Simulation summary

Crystal & Space group & Case & Method & Remark & Result & observed \\
\hline
Ca₃PN₃ & P4/mmm & lattice fixed to that of Ca₃BN₃ & HSEsol & - & density of states N(E) averaged over approximately EF ± 0.2 eV 0.256 states/eV per atom & - \\
YIn₂AlN₄ & I-4 & - & GGA-PBEsol & - & VRH shear modulus G 48.93 GPa; isotropic Young's modulus in the Voigt–Reuss–Hill (VRH) scheme 131.7 GPa; C11 179.1 GPa; C12 122.0 GPa; C13 124.3 GPa & - \\
LaInS₂ & P6₃/mmc & - & GGA-PBEsol & - & lowest Γ-point phonon frequency excluding acoustic modes (imaginary reported as negative) 36.44 cm^-1; mean clamped-ion dielectric constant 8.195; polarization-averaged long-wavelength refractive index 2.863 & - \\
W₄CuAl₃ & P3m1 & - & LDA & - & density of states N(E) averaged over approximately EF ± 0.2 eV 0.612 states/eV per atom & - \\
RbMgAsBr₃Cl₃ & P1 & - & r²SCAN+SOC & - & excess enthalpy over a mechanical mixture of P312 RbMgAsCl₆ and P312 RbMgAsBr₆ -1.231 meV per atom & - \\
ordered Sn₀.₅Si₀.₅O₂ & Cmmm & - & WC & - & volume per atom 10.2 Å^3/atom & - \\
Sn2Si2CGe3 & Amm2 & -3% uniaxial strain along [001] & SCAN & doubtful: the k-mesh, or the interpolation on it, may be too coarse & density of states N(E) averaged over approximately EF ± 0.2 eV 0.125 states/eV per atom & - \\
Ba₂RhNbO₆ & Fm-3m & - & GGA-PBEsol & - & calculated E_gap 0.99 eV & - \\
CdSn₂O₂Br₂ & C2/m & - & r²SCAN & doubtful: it includes the strain energy of another functional's geometry & formation energy -1.26 eV per atom & - \\
Ra₂LaSbO₆ & R-3 & - & optB88-vdW & - & volume per atom 16.9 Å^3/atom & - \\
LaIrSn₃ & I4mm & - & HSE & doubtful: it includes the strain energy of another functional's geometry & formation energy -0.68 eV per atom & - \\
zircon-type lanthanum orthovanadate & - & +3% [001] uniaxial strain & GGA-PBEsol & - & volume per atom 15.1 Å^3/atom & unstrained LaVO4 (P21/c): volume 13.90 Å³/atom (293 K, diffraction) \\
HfCuGa & P-6m2 & lattice fixed to that of HfAuGa & GGA-PBEsol & - & density of states N(E) averaged over approximately EF ± 0.4 eV 0.566 states/eV per atom; max. Γ phonon freq. (computed cell) 193.9 cm^-1 & - \\
Sc₂AuZnSi₂ & P-6m2 & - & WC & - & calculated E_gap 0.00 eV & - \\
SnGeIn₂S₅ & R3m & - & HSE03 & - & calculated E_gap 0.00 eV & - \\
ordered PbSnSeTe₀.₅S₀.₅ & Pmm2 & - & GGA-PBEsol & - & max. Γ phonon freq. (computed cell) 184.8 cm^-1 & - \\
CaZrPbO₅ & P-1 & - & EV93 & - & electron effective mass m* 0.51 m₀ & - \\
Y₄AgCd & P4/mmm & lattice fixed to that of Y₄AgIn & SCAN+rVV10 & - & density of states N(E) averaged over approximately EF ± 0.2 eV 1.579 states/eV per atom & - \\
YSi2 & P6/mmm & +3.6% shear strain between [0001] and [1-100] & HSE & - & density of states N(E) averaged over approximately EF ± 0.2 eV 0.573 states/eV per atom; mean Fermi speed 6.792 10⁵ m/s; strain-induced change in total energy 3.121 meV per atom; tangential stress 1.612 GPa & - \\
RbIrS2 & R-3m & - & optB88-vdW & - & Debye temperature (elastic) 303.6 K & - \\
GaAl₂Sb₃ & I-4m2 & pressure: 1.5 GPa & PBEsol+D3 & - & volume per atom 28.2 Å^3/atom & - \\
NbRuIrCo & Pmmm & pressure: 6 GPa & MGGAC & - & calculated E_gap 0.00 eV & - \\
Pt2CoIn & P4/mmm & - & r²SCAN & without LO-TO splitting & top zone-centre optical mode 194 cm^-1 & - \\
RuCoNiAl₃ & P4mm & +1% (110) biaxial strain & r²SCAN & - & volume per atom 12.3 Å^3/atom & - \\